GFN1-xTB (tight binding) gives O2 Ti1 [P3_221, trigonal] (+0.8% (0001) biaxial strain) a CBM effective mass of 1.98 m₀. Experimentally, unstrained O2 Ti1 (anatase, I41/amd) has an electron mass of 1 m_e (approximate). PBEsol predicts that cubic perovskite YAlO3 (at 7.5 GPa) has a volume per atom of 9.7 Å3/atom. Experiment gives YAlO3 (P63/mmc) at ambient pressure a volume of 12.34 Å³/atom (diffraction). PET-OMAD-S (machine-learned potential) gives CaC2-type BaC2 a volume per atom of 22.3 Å3/atom. r2SCAN gives Ag3In3Bi2 [Pm] a smallest first-neighbour distance of silver of 2.844 Å and a maximum distance from Ag to its first-shell neighbors of 3.465 Å.